Formula, Symmetry, Case, Functional, Calculated smallest direct gap [eV], experiment
GeSi₂N₄, "P2₁/m, monoclinic", +1% (001) biaxial strain, DFT-LDA, 3.882, -
In5GaP6, Pm, -, revPBE, 0.514, -
Ca₂VN₃, "C2/c, monoclinic", +2.25% (001) biaxial strain, r2SCAN+D3(BJ)-ATM, 2.112, -
ordered Ge₀.₅Si₀.₅O₂, "Cc, monoclinic", -, RPBE, 4.299, -
TiSiO₄, "P-3m1, trigonal", -, PBE0, 5.504, -
ordered Sc₀.₅In₀.₅N, "R-3m, rhombohedral", -1.6% (0001) biaxial strain, PW91, 2.219, -
BaCaTi2O6, Cm, -, r2SCAN meta-GGA, 2.799, -
In2SeS, -, "sheet, +4% uniaxial strain in its plane, at right angles to a shortest lattice vector, other dimensions held", DFT (PBEsol), 1.494, -
ZrMoO₅, "Pm, monoclinic", -, PBE0@PBE, 3.406, -
Pb₂SnTiO₆, "P4mm, tetragonal", -, HSE06 hybrid DFT, 3.484, -
GaAlN2, P3m1, -, PBE+D3(BJ), 2.639, -
ordered Hf₀.₅Zr₀.₅O₂, "I4₁/a, tetragonal", -, DFT (PBEsol), 4.309, -
Li₄MgZnSiGeO₈, "Pm, monoclinic", at 6 GPa, HSE06 hybrid DFT, 6.120, -
antiperovskite Ca₃SnO, "Pm-3m, cubic", -, HSE06 hybrid DFT, 0.350, -
InGa₃SeS₃, "P3m1, trigonal", -, PBE+D3(BJ), 1.103, -
ordered Sc₀.₇₅Al₀.₂₅N, "P4/mmm, tetragonal", uniaxial strain ε = -1.2% along [110], HSEsol, 1.000, -
ZrHfPtSe6, R3, -, HSE06@PBE, 1.592, -
Ga₂AlP₃, "I-4m2, tetragonal", -2.4% (001) biaxial strain, HSE06@PBE, 2.668, -
MgZnO2, P3m1, -, r2SCAN meta-GGA, 2.029, "MgZnO2 (alloy, P63mc): band gap = 4.5 eV (film)"
antifluorite K₂O, -, uniaxial strain ε = -1.6% along [111], DFT (PBEsol), 2.376, -
LiNbO₃, "C2/m, monoclinic", -, r2SCAN meta-GGA, 4.195, LiNbO3 (R3c): smallest direct gap = 4.12 eV (optical absorption)
Sr₂PbO₄, "I4/mmm, tetragonal", at 4 GPa, DFT (PBEsol), 1.711, "Sr2PbO4 (Pbam): optical gap = 1.75 eV (roughly, at room temperature, by diffuse reflectance, on a powder)"
Ba₂ZrSnO₆, "P4/mmm, tetragonal", uniaxial strain ε = +2% along [110], HSE06 hybrid DFT, 5.204, "unstrained BaZr0.5Sn0.5O3 (alloy, Pm-3m): band gap = 4.2 eV (UV-vis diffuse reflectance at room temperature)"
MgCdZn2Se4, Pm, -, RPBE+D3, 1.338, -